First-principles data

Formula  Symmetry  System  experiment  Functional  Remark  Result
SnNbO3F  Pna21  -  -  HSE  -  formation energy -2.36 eV per atom
CuHfSnO5  P3m1, No. 156  -  -  r2SCAN+rVV10  -  theoretical density 7.34 g/cm³; energy above the convex hull of competing phases 296 meV atom⁻¹; E_coh 5.65 eV per atom; D(EF) 0.20 per eV per atom
Cd3NiCr8S16 (0001)  P63mc, No. 186  -  -  r²SCAN  -  surface energy 0.93 J m-2
NbV2C  Cmcm, No. 63  -  -  PBEsol+DMFT at 600 K with a fixed double counting, paramagnetic  -  gap in the paramagnetic DMFT spectral function 0.0 eV; m*/m_band (DMFT) 1.19; DMFT-calculated electronic heat capacity coefficient per f.u. 5.6 mJ/(mol K²); instantaneous local moment (DFT+DMFT) 1.79 Bohr magnetons; local magnetic moment at long times in dynamical mean-field theory 0.12 Bohr magnetons
ZrO2  P42/nmc, No. 137  -  -  r²SCAN  -  total magnetic moment per atom 0.00 Bohr magnetons per atom
MgSc2WO4N2 (111)  P1, No. 1  -  -  r²SCAN  may be polar  surface energy 1.51 J m-2
Ti4GeN2  Cmcm, No. 63  -  -  r2SCAN+DMFT at 600 K with a fixed double counting, paramagnetic  -  gap in the paramagnetic DMFT spectral function 0.0 eV; m*/m_band (DMFT) 1.17; DMFT-calculated electronic heat capacity coefficient per f.u. 8.5 mJ/(mol K²); max. local √⟨m_z²⟩ (DMFT) 1.53 Bohr magnetons; largest screened local moment along one axis from paramagnetic DMFT 0.13 Bohr magnetons
LaBiRuO5  P-1, No. 2  treated as non-magnetic  -  r2SCAN+rVV10  -  atomic volume 13.6 Å³/atom
Ru3B  P6322  -  -  r²SCAN  -  atomic volume 12.3 Å³/atom
ThMn2GaGe  I4mm, No. 107  -  -  r²SCAN  -  atomic volume 19.0 Å³/atom
FeSbO4  P21/c, No. 14  -  -  r2SCAN+U  -  formation energy -1.70 eV per atom
Sr2Y2Se5  Pnnm, No. 58  -  -  r²SCAN  -  theoretical density 4.83 g/cm³; energy above the convex hull of competing phases 16 meV atom⁻¹; E_coh 5.00 eV per atom
TiO2 (001)  C2/c, No. 15  -  TiO2 (rutile, P42/mnm): mean surface energy 2.2 J/m² (surface enthalpy)  r²SCAN  perhaps lowered by a distortion  surface energy 1.03 J m-2
Li2TlBi  P63/mmc  start: HSE06  -  G₀W₀@HSE06 with spin-orbit coupling  -  G0W0 class margin 0.30 eV; E_inv (G0W0, negative for inverted bands) -0.39 eV; lasting inversion energy from one-shot GW -0.30 eV
Fe11O12  P-1, No. 2  -  -  r2SCAN+U  -  theoretical density 5.63 g/cm³; energy above the convex hull of competing phases 40 meV atom⁻¹
Bi2Mn2O3Se2  I4/mmm, No. 139  -  -  HSE  -  calculated band gap Eg 0.72 eV
Cr2O3  P321  -  Cr2O3 (R-3c): volume 9.64 Å³/atom (diffraction)  r2SCAN+U  -  atomic volume 9.7 Å³/atom
Mo5NiP2  I4/mcm, No. 140  -  -  r2SCAN+rVV10  the magnetic order is undecided  largest local moment 0.33 Bohr magnetons; spontaneous magnetization 0.00 T; abs((N_↑ − N_↓)/(N_↑ + N_↓)) at EF 0.00 %; E(lowest non-FM order) − E(FM) -1 meV per magnetic atom
NiPd2Cd  P4/mmm, No. 123  -  -  GGA-PBEsol  -  total magnetic moment per atom 0.21 Bohr magnetons per atom
NaFeMoO5  P3m1  -  -  r2SCAN+U  -  compression modulus 71 GPa
gamma-NaFeO2  -  -  Na2Fe2O4 (phase not stated): formation enthalpy -1330.5 kJ/mol (298 K)  HSE  -  formation energy -1.79 eV per atom
ScNbSe4  P1, No. 1  -  -  r2SCAN+rVV10  the magnetic order is undecided  total magnetic moment per atom 0.15 Bohr magnetons per atom
NiAl2(P2S6)S2  C2/m, No. 12  -  -  r2SCAN+rVV10, by a search for non-collinear orders  -  net magnetic moment (non-collinear calculation) 0.00 μB per formula unit
LiV2MoRh4Sb4  P-42m, No. 111  -  -  r²SCAN  -  largest local moment 1.31 Bohr magnetons; spontaneous magnetization 0.00 T; abs((N_↑ − N_↓)/(N_↑ + N_↓)) at EF 0.00 %; E(lowest non-FM order) − E(FM) -40 meV per magnetic atom